Calculated properties

Task: estimate the DFT (PBE) result for DyCo3Ga2 in P6/mmm, no. 191.
Answer: lattice parameter along the a axis 8.966 angstrom and lattice constant c 3.837 angstrom

Task: estimate the DFT (PBE) result for gallium tantalate (GaTaO4) in Cmc2_1, no. 36 (remark: doubtful).
Answer: mh* (harmonic average over directions) 1.440 m_e

Q: What does DFT (PBE) give for ordered Mg0.5Zn0.5O in P3m1, no. 156 (25% unlike-species pairs, P3m1 ordering)?
A: The theoretical density is 4.113 g cm⁻³, the average distance from each atom to its closest neighbor is 1.996 angstrom, the lattice parameter along the a axis is 3.298 angstrom and the lattice constant c is 20.87 angstrom.

Q: What does HSE06@PBE give for zinc-blende ZnS (under biaxial strain of +3% in the (001) plane)?
A: The calculated bandgap is 3.13 eV.
When unstrained ZnS (sphalerite, F-43m) is measured, the band gap is 3.6 eV (at Γ).

Q: What does DFT (r2SCAN) give for K2NaAsCl6 in Fm-3m, no. 225 (at 4 GPa)?
A: The atomic volume is 24.2 Å³/atom.

Q: What does DFT (PBEsol) give for InTl2GaSe4 in P2/m, no. 10 (under biaxial strain of +1.5% in the (001) plane)?
A: The ΔE vs. the undeformed cell is 2.818 meV atom⁻¹ and the ⟨σ∥⟩ (tension positive) is 1.294 GPa.

Task: estimate the LAK result for Sr2CdWO6 in Imm2, no. 44 (remark: doubtful).
Answer: mh* (harmonic average over directions) 0.672 m_e

Q: What does PET-OMAD-S+D3(BJ) (machine-learned potential) give for Bi2SbTe3 in P3m1 (-1% biaxial strain in the (0001) plane)?
A: The atomic volume is 30.6 Å³/atom.

Task: estimate the r²SCAN+rVV10 result for ordered MoS1.5Se0.5 in P2_1/m, no. 11 (remark: doubtful: it includes the strain energy of another functional's geometry).
Answer: formation energy per atom -0.97 eV/atom

Q: What does DFT (LDA) give for InGaPAs in Pm, no. 6 (under biaxial strain of +3% in the (100) plane)?
A: The ΔE vs. the undeformed cell is 18.95 meV atom⁻¹ and the ⟨σ∥⟩ (tension positive) is 4.088 GPa.

Task: estimate the PET-OMAD-S (machine-learned potential) result for Cs2AgLaCl6 in Fm-3m, no. 225.
Answer: formation energy per atom -1.74 eV/atom

Task: estimate the DFT (r2SCAN) result for CaSrHf2O6 in P4/mmm, no. 123.
Answer: calculated smallest direct gap 4.660 eV

Task: estimate the DFT (PBE) result for TiIr3O8 in Cmmm, no. 65 (uniaxial strain ε = -1% along [001]) (remark: doubtful: the average over energy may be far from the value at the Fermi level itself, and can even change the other way).
Answer: electronic DOS in a window of about ±0.4 eV centered on the Fermi energy 0.410 states/eV per atom

Q: What does SevenNet-0 (machine-learned potential) give for MgGa5P4 in R3m, no. 160?
A: The lowest Γ-point phonon frequency excluding acoustic modes (imaginary reported as negative) is 26.59 cm-1.

Q: What does DFT (PBE) give for LaSc2FeO6 in R3, no. 146?
A: The formation energy per atom is -2.86 eV/atom.

Task: estimate the MACE-MPA-0 (machine-learned potential) result for ScInN2 in Cm.
Answer: arithmetic mean of the Voigt and Reuss shear moduli 40.90 GPa and Young's modulus (Voigt–Reuss–Hill average) 109.3 GPa

Task: estimate the DFT (PBE) result for CdSnSeTe in P3m1, no. 156 (remark: doubtful: it includes the strain energy of another functional's geometry).
Answer: formation energy per atom -0.34 eV/atom

Q: What does rev-vdW-DF2 give for beta-SnSe in Cmcm (+0.8% biaxial strain in the (010) plane)?
A: The lattice parameter along the a axis is 4.298 angstrom, the b-axis lattice constant is 11.74 angstrom, the lattice constant c is 4.307 angstrom, the theoretical density is 6.043 g cm⁻³, the average distance from each atom to its closest neighbor is 2.735 angstrom and the minimum first-shell distance around Sn is 2.735 angstrom.
In experiments on unstrained SnSe (Pnma), the density is 6.18 g/cm³ (theoretical (fully dense) density).

Q: What does DFT (PBE) give for orthorhombic perovskite barium titanate (remark: without LO-TO splitting)?
A: The highest Γ-point phonon frequency is 551 cm-1.
Experimentally, BaTiO3 (Amm2) has a highest zone-centre phonon of 532 cm⁻¹ (Raman scattering).

Task: estimate the EAM (force field) result for Co2PdPtNi2 in P3m1, no. 156 (uniaxial strain ε = +0.8% along [0001]).
Answer: atomic volume 12.4 Å³/atom

Task: estimate the HSE06@PBE result for Ge3Cl8 in P2_1/c, no. 14 (uniaxially strained by +1.6% along [010], zero transverse strain).
Answer: calculated bandgap 2.43 eV

Q: What does AM05 give for CaPbC2O6 in R-3, no. 148?
A: The calculated bandgap is 4.06 eV.

Q: What does CHGNet 0.3.0 (machine-learned potential) give for V2RuFe in P4/mmm, no. 123 (under biaxial strain of -0.8% in the (100) plane)?
A: The atomic volume is 12.7 Å³/atom.

Q: What does DFT (PBE) give for Cu2SiO4 in I41/amd?
A: The formation energy per atom is -1.42 eV/atom.